Simulation summary

Calculations on a 2D slab of SSeSi with GGA-PBE yield a lowest zone-centre optic mode frequency (negative when imaginary) of 165.5 cm-1.
Calculations on InKSe2 [I-42d, tetragonal] (+1% (001) biaxial strain) with GGA-PBE yield a directional harmonic mean hole mass ⟨1/mh*⟩⁻¹ of 0.632 m_e, a strain-induced change in total energy of 0.725 meV atom⁻¹ and an average in-plane normal stress (+ tensile, − compressive) of 0.337 GPa.
With CHGNet 0.3.0 (machine-learned potential), we obtain for ScInO3 [R3c] an elastic stiffness coefficient c44 of 56.59 GPa, a VRH Poisson's ratio of 0.328, a longitudinal acoustic velocity (polycrystalline average) of 6.223 km/s, an isotropic aggregate VS of 3.149 km/s and a θD from the mean sound velocity of 451.7 K.
Calculations on Ni2In-type CoGeMn with SevenNet-l3i5 (machine-learned potential) yield a volume per atom of 12 Å^3/atom.
When CoFe (Pm-3m) is measured, the volume is 11.66 Å³/atom (diffraction). With GGA-PBEsol, we obtain for B2 CoFe [Pm-3m] a volume per atom of 11 Å^3/atom.
Calculations on GaN5Sc4 [C2/m, monoclinic] with GGA-PBE yield a D_calc of 4.726 g/cm^3, a nearest-neighbor distance averaged over all atoms of 2.220 angstrom, an a-axis lattice constant of 10.46 angstrom, a b lattice parameter of 3.167 angstrom, a c of 7.738 angstrom and a lattice parameter β (conventional cell) of 118.8 degrees.
Experiment gives TiO2 (anatase, I41/amd) an electron mass of 1 m_e (single crystal). With GGA-PBEsol, we obtain for rutile titanium dioxide [P42/mnm, tetragonal] (remark: doubtful) an average electron effective mass of 0.83 m_e.
With rVV10, we obtain for α-beryllium chloride [Ibam, orthorhombic] (-1% (100) biaxial strain) a directional harmonic mean hole mass ⟨1/mh*⟩⁻¹ of 2.822 m_e, a strain-induced change in total energy of 0.655 meV atom⁻¹ and an average in-plane normal stress (+ tensile, − compressive) of -0.490 GPa.
With WC, we obtain for Co4NbTi [F-43m, cubic] an electronic density of states near the Fermi level (within about 0.2 eV) of 1.504 states/eV per atom and a largest single-site spin moment (m_max) of 0.000 μ_B.
Calculations on Ba2NbO12Sc4Zr [Pm, monoclinic] with MACE-MPA-0 (machine-learned potential) yield an enthalpy of formation of -3.2 eV/atom.
With PBE+D3(BJ), we obtain for In2SeTe [R3m, rhombohedral] a bulk elastic modulus of 25 GPa.
Calculations on cubic potassium niobate with WC (remark: doubtful) yield a directional harmonic mean hole mass ⟨1/mh*⟩⁻¹ of 1.457 m_e.
With rVV10, we obtain for GaInNSb [P3m1, trigonal] (at 1.5 GPa) a relative volume change of -3.099 %.
With vdW-DF-cx, we obtain for AgCo2Cu2 [R3m, rhombohedral] (remark: doubtful: it includes the strain energy of another functional's geometry) an enthalpy of formation of 0.3 eV/atom.
With PBE+D3(BJ), we obtain for Al4SSe3 [P3m1, trigonal] an average electron effective mass of 0.48 m_e.
With GGA-PBEsol, we obtain for CoFe2Mn [P4/mmm, tetragonal] (remark: doubtful) a net spin moment of 0.7 μB/atom.
Calculations on BrITl2 [P4/mmm, tetragonal] with BLYP (remark: without LO-TO splitting) yield a highest phonon wavenumber at q = 0 (without LO–TO splitting) of 53 cm-1.
Measurements on unstrained Mn2Ti (P63/mmc) find a volume of 13.38 Å³/atom (diffraction). Calculations on Mn2Ti Laves phase (+2% (0001) biaxial strain) with LDA yield a volume per atom of 12 Å^3/atom.
Calculations on CoCuFe2 [I4/mmm, tetragonal] with r²SCAN yield an electronic density of states near the Fermi level (within about 0.4 eV) of 0.570 states/eV per atom, a spin polarization near the Fermi level of -52.64 % and a largest single-site spin moment (m_max) of 2.895 μ_B.
Calculations on antiperovskite InNSc3 with r²SCAN yield an electronic density of states near the Fermi level (within about 0.2 eV) of 0.475 states/eV per atom.
With GGA-PBEsol, we obtain for TiMo2 [Fmmm] (+0.5% biaxial strain in the (010) plane) a maximum first-shell bond length around titanium of 2.739 angstrom and an out-of-plane strain normal to (010) of -0.513 %.
With r²SCAN, we obtain for Zn4TeSSe2 [P3m1] (+1% biaxial strain in the (0001) plane) a volume per atom of 24 Å^3/atom.
Calculations on CdMgO4Zn2 [P4mm, tetragonal] with LDA yield a volume per atom of 10 Å^3/atom.
With GGA-PBEsol, we obtain for ReTe4W [P-6m2, hexagonal] (at 0.5 GPa) an electronic density of states near the Fermi level (within about 0.2 eV) of 0.549 states/eV per atom, a spin polarization near the Fermi level of 22.37 % and a largest single-site spin moment (m_max) of 0.436 μ_B.
With HSE06, we obtain for titanium monoxide [Fm-3m, cubic] a computed band gap Eg of 0.0 eV.
Calculations on L12 ScPd3 [Pm-3m] with GGA-PBE yield a lowest zone-centre optic mode frequency (negative when imaginary) of 128.6 cm-1.
Calculations on SiV [Amm2, orthorhombic] (+1% uniaxial strain parallel to [001]) with GGA-PBEsol yield an electronic density of states near the Fermi level (within about 0.2 eV) of 0.562 states/eV per atom and an average band velocity magnitude at EF of 4.462 10⁵ m/s.
With PET-OMAD-S (machine-learned potential), we obtain for NbO4W [Cmmm, orthorhombic] a volume per atom of 11 Å^3/atom.
Calculations on Ag3Ni3Sn2 [R3m] with PET-OMat-S (machine-learned potential) yield an elastic stiffness coefficient c11 of 152.9 GPa, an elastic stiffness coefficient c12 of 105.7 GPa, an elastic stiffness coefficient c13 of 71.86 GPa, an elastic stiffness coefficient c33 of 173.7 GPa and an elastic stiffness coefficient c44 of -1.40 GPa.
With GGA-PBE, we obtain for CGe2 [P-3m1, trigonal] (remark: without LO-TO splitting) a highest phonon wavenumber at q = 0 (without LO–TO splitting) of 620 cm-1.
With GGA-PBEsol, we obtain for CdHgS2 [P3m1, trigonal] a volume per atom of 25 Å^3/atom.
Experimentally, SrO (Fm-3m) has a density of 5.009 g/cm³ (rock salt, polycrystal) and a = 5.14 Å (rock salt, 298 K). With r²SCAN, we obtain for rock-salt strontium oxide [Fm-3m, cubic] a D_calc of 4.982 g/cm^3, a nearest-neighbor distance averaged over all atoms of 2.585 angstrom, an a-axis lattice constant of 5.170 angstrom and an average O-site bond length (6 nearest neighbors) of 2.585 angstrom.